{"compound": "Sr2TiRuO6", "space_group": "#87", "system": "uniaxial [001] strain of +1.5%", "method": "DFT (PBEsol)", "lattice constant a [Å]": 5.480, "lattice constant c [Å]": 7.938, "density [g/cm³]": 5.853, "mean distance to the nearest neighbour [Å]": 2.087, "shortest distance from O to its first shell of neighbours [Å]": 1.937, "longest distance from O to its first shell of neighbours [Å]": 1.988}
{"compound": "Mn3AgN", "space_group": "P-4m2", "system": "-0.5% biaxial strain in the (001) plane", "method": "DFT (PBE)", "lattice constant a [Å]": 3.985, "lattice constant c [Å]": 3.893, "density [g/cm³]": 7.699, "mean distance to the nearest neighbour [Å]": 2.123, "shortest distance from Mn to its first shell of neighbours [Å]": 1.946, "longest distance from Mn to its first shell of neighbours [Å]": 1.994}
{"compound": "YBi2O4Cl", "space_group": "#123", "system": "(110) biaxial strain, ε = +1.5%", "expt.": "unstrained YBi2O4Cl (P4/mmm): a = 3.849, c = 8.885 Å (powder X-ray diffraction)", "method": "DFT (PBEsol)", "lattice constant a [Å]": 3.864, "lattice constant c [Å]": 8.962, "density [g/cm³]": 7.526, "mean distance to the nearest neighbour [Å]": 2.391, "shortest distance from Cl to its first shell of neighbours [Å]": 3.357, "longest distance from Cl to its first shell of neighbours [Å]": 3.864}
{"compound": "CsKTeCl6", "space_group": "#216", "system": "(111) biaxial strain, ε = +4.5%", "method": "DFT (PBE)", "lattice constant a [Å]": 10.79, "density [g/cm³]": 2.714, "mean distance to the nearest neighbour [Å]": 2.791, "shortest distance from Cs to its first shell of neighbours [Å]": 3.724, "longest distance from Cs to its first shell of neighbours [Å]": 3.907, "strain normal to the (111) plane [%]": -2.558}
{"compound": "GeSiCSn", "space_group": "#156", "method": "DFT (PBE)", "lattice constant a [Å]": 3.750, "lattice constant c [Å]": 6.243, "density [g/cm³]": 5.054, "mean distance to the nearest neighbour [Å]": 2.120}
{"compound": "Pt3NiSi4", "space_group": "#6", "system": "(001) biaxial strain, ε = -0.5%", "method": "DFT (PBE)", "lattice constant a [Å]": 5.476, "lattice constant b [Å]": 3.553, "lattice constant c [Å]": 5.973, "density [g/cm³]": 10.81, "mean distance to the nearest neighbour [Å]": 2.389, "shortest distance from Ni to its first shell of neighbours [Å]": 2.363}
{"compound": "tetragonal PbTiO3", "space_group": "P4mm", "system": "-1.5% uniaxial strain along [001]", "expt.": "unstrained PbTiO3 (P4mm): density = 7.9 g/cm³ (single crystal); unstrained PbTiO3 (tetragonal, P4mm): a = 3.897, c = 4.144 Å", "method": "DFT (PBE)", "lattice constant a [Å]": 3.853, "lattice constant c [Å]": 4.689, "density [g/cm³]": 7.230, "mean distance to the nearest neighbour [Å]": 1.994, "shortest distance from Ti to its first shell of neighbours [Å]": 1.748, "longest distance from Ti to its first shell of neighbours [Å]": 1.748}
{"compound": "Cd2ZrTiO6", "space_group": "#123", "method": "DFT (PBEsol)", "lattice constant a [Å]": 3.995, "lattice constant c [Å]": 7.890, "density [g/cm³]": 6.064, "mean distance to the nearest neighbour [Å]": 2.098}